InAlP2 (space group P3m1), on the lattice of InAlAs2 / PBEsol+D3(BJ) / calculated minimum vertical band gap 1.099 eV [observed: Al0.5In0.5P (alloy, F-43m): smallest direct gap 2.69 eV (film, 5 K)]
tetragonal KMgYN₂ (space group P-4m2), at p = 3 GPa / HSE06@PBE / calculated minimum vertical band gap 2.840 eV
rhombohedral BaBiO3 (space group R-3) / DFT (PBEsol) (remark: doubtful: the gap is so narrow that the bands may be crossed or inverted) / calculated minimum vertical band gap 0.858 eV
rhombohedral ZrRuN₂ (space group R-3m), uniaxially strained by +3% along [11-20] / HSE06@PBE / calculated minimum vertical band gap 1.904 eV